- BaMg<sub>2</sub>Sb<sub>2</sub> (I4/mmm): HSEsol calculated electronic band gap 0.8 eV
- RbLiCdSe<sub>2</sub> (I-4m2): DD-RSH-CAM calculated electronic band gap 3.2 eV
- GaAl<sub>3</sub>As<sub>2</sub>BiSb (Cm): hybrid DFT (HSE06) calculated electronic band gap 0.7 eV
- HfPt<sub>2</sub>Au (P4/mmm): DFT (r2SCAN) calculated electronic band gap 0.0 eV
- Ga<sub>2</sub>AlNP<sub>2</sub> (Imm2), biaxially strained by -1% in the (001) plane: revPBE0 calculated electronic band gap 1.8 eV
- lithium peroxide (P-6m2), sheared by +1.5% between the [0001] and [11-20] axes: DFT (PBEsol) calculated electronic band gap 1.6 eV [observed: unstrained LiO (P63/mmc): optical gap 3.0 eV (powder, 295 K, UV/Vis diffuse reflectance)]
- Pt2CuAl2 (P3m1): MS-PBEl calculated electronic band gap 0.0 eV
- CaHfO3 (R3c): hybrid DFT (HSE06) calculated electronic band gap 6.4 eV
- wurtzite beryllium selenide, sheared by +1.5% between the [1-100] and [11-20] axes: GW (G₀W₀@r²SCAN) calculated electronic band gap 4.5 eV [observed: unstrained BeSe (adamantine, F-43m): band gap 4.3 eV (300 K)]
- ordered Mg<sub>0.75</sub>Zn<sub>0.25</sub>Te (P-43m): DD-RSH-CAM calculated electronic band gap 3.1 eV
- vanadium monocarbide (Cmcm), keeping the VB lattice: WC calculated electronic band gap 0.0 eV [observed: unstrained VC (NaCl type, Fm-3m): band gap 0 eV (a metal, no gap)]
- Na2BrCl (P4/mmm), 3 + 3 superlattice: hybrid DFT (HSE06) calculated electronic band gap 5.6 eV
- Ti<sub>2</sub>CSi (Pmn2<sub>1</sub>): rev-vdW-DF2 calculated electronic band gap 0.0 eV
- ordered Ba<sub>0.25</sub>Sr<sub>0.5</sub>Ca<sub>0.25</sub>Se<sub>0.75</sub>S<sub>0.25</sub> (Pm): hybrid DFT (HSE06) calculated electronic band gap 3.0 eV
- Cs2TiI6 (Fm-3m): mBJ calculated electronic band gap 1.5 eV [observed: band gap 1.02 eV]
- ordered Sn<sub>0.875</sub>Ge<sub>0.125</sub> (Cm), at a pressure of 6 GPa: vdW-DF-cx calculated electronic band gap 0.0 eV